Simulation summary

formula & symmetry & case & method & remark & result & measured \\
\hline
CS2 & Cmce, #64 & at 2 GPa & r2SCAN+rVV10 & - & effective mass of electrons 1.03 mₑ & - \\
RuIn2 & Fddd, #70 & - & DFT-r2SCAN & doubtful: it includes the strain energy of another functional's geometry & formation energy from the elements 0.0 eV per atom & - \\
ordered Ga0.75Al0.25P0.25As0.75 & P3m1, #156 & - & DFT-PBEsol & - & θD from elastic constants 360.4 K & - \\
AgSnBi2Te4 & P2/m, #10 & at 2 GPa & DFT-r2SCAN & - & DOS near EF (about ±0.2 eV) 0.588 states/eV per atom & - \\
C26H12S8 & P-1 & at 1 GPa & rVV10 & - & cell volume per atom 12 Å3/atom & C26H12S8 (P-1) at ambient pressure: volume = 12.85 Å³/atom (113 K, diffraction) \\
Nb2O5 & C2/m, #12 & - & HSE06+BSE & doubtful: a label or description may not fit the structure that was computed & binding energy of the first direct exciton 0.660 eV & - \\
LaPdPtGe2 & F222 & F222 order & DFT-PBEsol & - & cell volume per atom 19 Å3/atom & - \\
InBi4Se7 & P-3m1, #164 & +2% biaxial strain in the (0001) plane, other dimensions held & r2SCAN-L & doubtful: the average over energy may be far from the value at the Fermi level itself, and can even change the other way & DOS near EF (about ±0.4 eV) 0.243 states/eV per atom & - \\